Calculated properties

Q: What does WC give for a trigonal AlGa2As3(11-20) slab in P3m1 (slab thickness = 10.0 Å)?
A: The electron affinity is 4.19 eV.

Task: estimate the SevenNet-l3i5 (machine-learned potential) result for a trigonal Ga2InAs3(11-20) slab in P3m1 (slab thickness = 6.3 Å).
Answer: surface energy 0.49 J/m2

Task: estimate the r²SCAN result for an orthorhombic IrGe(001) slab in Pnma (slab thickness = 6.3 Å).
Answer: surface energy 1.59 J/m2

Q: What does MACE-MPA-0+D3(BJ) (machine-learned potential) give for monoclinic Al6As3SbP2 in Cm?
A: The bulk modulus is 88 GPa.

Q: What does MACE-MPA-0+D3(BJ) (machine-learned potential) give for tetragonal Ca3H2I4 in I4/mmm?
A: The energy of formation is -1.29 eV/atom.

Task: estimate the GGA-PBEsol result for Mn substituting for Cr in Cr3Ga in Pm-3n (1 in 24) (remark: doubtful).
Answer: lattice constant a 4.531 Å, mean distance from the doped site to its 14 nearest neighbours 2.631 Å and change in volume per atom -0.243 %

Task: estimate the GGA-PBE result for an orthorhombic magnesium silicon nitride(100) slab in Pna2_1 (slab thickness = 13.2 Å).
Answer: ionization energy 4.80 eV

Task: estimate the PW91 result for the (10-10) face of bromellite (beryllium oxide) (slab thickness = 18.7 Å).
Answer: ionization energy 7.14 eV

Task: estimate the GGA-PBE result for a tetragonal Os2LuSi2(100) slab in I4/mmm (slab thickness = 4.1 Å) (remark: doubtful: it includes the strain energy of another functional's geometry).
Answer: surface energy 2.42 J/m2

Q: What does HSE06@PBE give for alpha-germanium monosulfide?
A: The computed smallest direct gap is 1.861 eV.
When it is measured, the smallest direct gap is 1.6 eV (single crystal, room-temperature absorption).

Q: What does MACE-MPA-0 (machine-learned potential) give for V_Co[0] (8-fold site) in tetragonal Co3Fe2 in I4/mmm (25-atom cell, Fe-rich growth conditions)?
A: The defect formation energy is 1.62 eV.

Task: estimate the HSE06@PBE result for an orthorhombic LaAsTe(010) slab in Pnma (slab thickness = 8.3 Å).
Answer: computed band gap 1.34 eV

Task: estimate the SevenNet-0 (machine-learned potential) result for monoclinic InAl3BP5 in Cm.
Answer: volume 19.6 Å³/atom

Q: What does HSEsol give for an atomically thin sheet of Hf3TeSe2S3 (remark: doubtful: it includes the strain energy of another functional's geometry)?
A: The energy of mixing from HfSeS and HfTeS as such sheets is 0.565 meV/atom.

Q: What does GGA-PBE give for the (001) surface of Ti3O5 in Cmcm (5.0 Å film)?
A: The electron affinity is 3.76 eV.

Task: estimate the GGA-PBEsol result for Pb2MoWO8 in I-4.
Answer: computed widest gap near the Fermi level 2.731 eV and computed gap between filled and empty levels 2.731 eV

Q: What does AM05 give for an orthorhombic thallium metavanadate(010) slab in Pbcm (slab thickness = 11.0 Å) (remark: doubtful: it includes the strain energy of another functional's geometry)?
A: The surface energy is 0.18 J/m2.

Task: estimate the WC result for Ti2PtAu in P4/mmm.
Answer: density of states within about 0.2 eV of the Fermi level 1.203 states/eV per atom

Q: What does r2SCAN+rVV10 give for α-tin monoxide in P4/nmm?
A: The volume is 17.1 Å³/atom.
Experiment gives SnO (P4/nmm) a volume of 17.48 Å³/atom (diffraction).

Task: estimate the HSEsol result for monoclinic ordered TiCl1.5I1.5 in Pm.
Answer: net moment 0.00 μB/atom

Task: estimate the SCAN result for NaLiTa2O6 in R3 (remark: doubtful: it includes the strain energy of another functional's geometry).
Answer: energy of formation -2.93 eV/atom

Task: estimate the GGA-PBEsol result for monoclinic ordered W0.5Mo0.5 in P2/m.
Answer: density of states within about 0.4 eV of the Fermi level 0.555 states/eV per atom

Task: estimate the PBE+D3 result for monoclinic AlGa2InSb2As2 in Cm (remark: doubtful: it includes the strain energy of another functional's geometry).
Answer: energy of mixing from InGa2AlSb4 and InGa2AlAs4 in the Cm structure 12.02 meV/atom

Q: What does BLYP give for triclinic Al2GaInN4 in P1 (remark: doubtful: it includes the strain energy of another functional's geometry)?
A: The energy of mixing from GaAlN2 and InAlN2 in the Cm structure is 16.20 meV/atom.

Task: estimate the LDA result for a hexagonal TiMgB4(11-20) slab in P6/mmm (slab thickness = 4.5 Å).
Answer: mean distance to the nearest neighbour 1.892 Å, distance between the film's outermost nuclei 3.392 Å and shortest distance between two atoms 1.620 Å

Task: estimate the revPBE result for a MnP-type iridium monosilicide(001) slab in Pnma (slab thickness = 12.6 Å).
Answer: work function 4.67 eV
In the lab, IrSi (Pnma) shows a work function of 5.08 eV (photoemission in UHV).

Q: What does LDA give for Ge substituting for B in Zn2BVAs4 in I-4 (1 in 4) (remark: doubtful: the moment doesn't fit the electron count, so bands are partly filled on this k-mesh)?
A: The net spin moment of the cell is 0.851 μB and the largest spin moment on one atom is 0.287 μB.

Task: estimate the GGA-PBE result for an alpha-PbMgNa2(10-10) slab (slab thickness = 4.5 Å).
Answer: surface energy 0.41 J/m2

Q: What does GGA-PBE give for tetragonal PdFeZrSi2 in I-4m2?
A: The density of states within about 0.4 eV of the Fermi level is 0.616 states/eV per atom.

Task: estimate the rVV10 result for Ge2NBr in Pmn21.
Answer: bulk modulus 28 GPa

Q: What does HSEsol give for an orthorhombic VLiCs2S4(100) slab in Fddd (slab thickness = 7.3 Å)?
A: The ionization energy is 3.77 eV.

Q: What does WC give for the (110) surface of Cu2InAl3 in Fmm2 (6.5 Å film) (remark: doubtful: it includes the strain energy of another functional's geometry)?
A: The surface energy is 1.17 J/m2.